Calculations on hexagonal AuPt in P-6m2, no. 187 (+0.75% equibiaxial strain in (0001)) with PBEsol yield a cell parameter a of 2.804 Å, a c-axis lattice parameter of 4.731 Å, a theoretical density of 20.21 g/cc, a ⟨dNN⟩ of 2.804 Å, a minimum distance from Au to its nearest neighbors of 2.804 Å and a maximum first-shell bond length around gold of 2.866 Å.

With PBEsol, we obtain for FeCrSi2 in P21 (+3% uniaxial strain along [100]) a cell parameter a of 4.628 Å, a cell parameter along the b axis of 4.416 Å, a c-axis lattice parameter of 4.449 Å, a theoretical density of 5.991 g/cc, a ⟨dNN⟩ of 2.282 Å and a minimum distance from Si to its nearest neighbors of 2.234 Å.

Calculations on TiCoCu2 in P4mm (+1% biaxial strain in the (001) plane) with PBEsol yield a cell parameter a of 3.068 Å, a c-axis lattice parameter of 5.206 Å, a theoretical density of 7.925 g/cc, a ⟨dNN⟩ of 2.462 Å, a minimum distance from Cu to its nearest neighbors of 2.465 Å and a maximum first-shell bond length around copper of 3.068 Å.

Calculations on monoclinic PdPtTi2Si4 in Pm, no. 6 (-2.4% equibiaxial strain in (100)) with PBE yield a cell parameter a of 5.780 Å, a cell parameter along the b axis of 3.656 Å, a c-axis lattice parameter of 5.932 Å, a theoretical density of 6.750 g/cc, a ⟨dNN⟩ of 2.474 Å and a minimum distance from Ti to its nearest neighbors of 2.518 Å.

Calculations on 4H-silicon carbide (-2% axial strain in the [11-20] direction) with PBEsol yield a cell parameter a of 3.078 Å, a c-axis lattice parameter of 10.11 Å, a theoretical density of 3.250 g/cc, a ⟨dNN⟩ of 1.873 Å, a minimum distance from Si to its nearest neighbors of 1.872 Å and a maximum first-shell bond length around silicon of 1.896 Å. Experimentally, unstrained SiC (4H, P63mc) has a = 3.073, c = 10.05 Å and a density of 3.239 g/cm³ (298 K, from lattice parameters).

Calculations on FeB-type TiSi in Pnma (at 2.5 GPa) with PBEsol yield a cell parameter a of 6.412 Å, a cell parameter along the b axis of 3.606 Å, a c-axis lattice parameter of 4.941 Å, a theoretical density of 4.416 g/cc, a ⟨dNN⟩ of 2.456 Å and a minimum distance from Si to its nearest neighbors of 2.380 Å. Experimentally, TiSi (Pnma) has a = 6.55, b = 3.64, c = 4.99 Å (published cell of synthetic TiSi, on the paper's own axes). Experimentally, TiSi (orthorhombic, Pnma) at ambient pressure has a density of 4.34 g/cm³ (printed as specific gravity).

With PBE, we obtain for an ultrathin sheet of Bi2ZnTe4 a cell parameter a of 4.347 Å, a ⟨dNN⟩ of 3.004 Å, a geometric thickness (center to center of the outermost atoms) of 10.82 Å, a minimum distance from Bi to its nearest neighbors of 3.057 Å and a maximum first-shell bond length around bismuth of 3.302 Å.

Calculations on monoclinic Zn3MgS4 in Pm, no. 6 with r²SCAN yield a cell parameter a of 6.305 Å, a cell parameter along the b axis of 3.851 Å, a c-axis lattice parameter of 6.688 Å, a theoretical density of 3.565 g/cc, a ⟨dNN⟩ of 2.343 Å and a lattice parameter β (conventional cell) of 90.01 deg.

Calculations on trigonal Li2SnF6 (lithium hexafluorostannate) in P-31m, no. 162 (+1% axial strain in the [11-20] direction) with PBE yield a cell parameter a of 5.050 Å, a c-axis lattice parameter of 4.619 Å, a theoretical density of 3.990 g/cc, a ⟨dNN⟩ of 2.018 Å, a minimum distance from Li to its nearest neighbors of 2.049 Å and a maximum first-shell bond length around lithium of 2.074 Å. As measured, unstrained Li2SnF6 (α, Li2ZrF6 type, P-31m) has a = 4.95, c = 4.56 Å (low-temperature phase).

Calculations on monoclinic LuCsC2O6 in C2/c, no. 15 (+2% axial strain in the [100] direction) with r²SCAN yield a cell parameter a of 9.185 Å, a cell parameter along the b axis of 9.630 Å, a c-axis lattice parameter of 7.619 Å, a theoretical density of 4.632 g/cc, a ⟨dNN⟩ of 1.549 Å and a minimum distance from O to its nearest neighbors of 1.286 Å.

Calculations on GaB2Al3As6 in P31m with PBEsol yield a cell parameter a of 6.531 Å, a c-axis lattice parameter of 6.327 Å, a theoretical density of 4.418 g/cc and a ⟨dNN⟩ of 2.235 Å.

Calculations on VMn2As12 in C2/c with PBE yield a cell parameter a of 17.13 Å, a cell parameter along the b axis of 6.183 Å, a c-axis lattice parameter of 11.32 Å and a lattice parameter β (conventional cell) of 114.9 deg.

Calculations on orthorhombic TiHfSi4 in Amm2, no. 38 with PBEsol yield a cell parameter a of 3.601 Å, a cell parameter along the b axis of 3.589 Å, a c-axis lattice parameter of 13.93 Å, a theoretical density of 6.248 g/cc and a ⟨dNN⟩ of 2.524 Å.

With PBEsol, we obtain for HfZrN2F2 in P-4m2 a cell parameter a of 3.625 Å, a c-axis lattice parameter of 5.127 Å, a theoretical density of 8.276 g/cc and a ⟨dNN⟩ of 2.218 Å.

Calculations on trigonal NbTi2N3 in P-3m1, no. 164 (+0.8% equibiaxial strain in (0001)) with PBEsol yield a cell parameter a of 3.032 Å, a c-axis lattice parameter of 7.384 Å, a theoretical density of 6.515 g/cc, a ⟨dNN⟩ of 2.124 Å, a minimum distance from N to its nearest neighbors of 2.107 Å and a maximum first-shell bond length around nitrogen of 2.188 Å.

With PBE+U, we obtain for rhombohedral VRb2Te3O12 in R-3m, no. 166 a cell parameter a of 7.286 Å and a c-axis lattice parameter of 17.40 Å.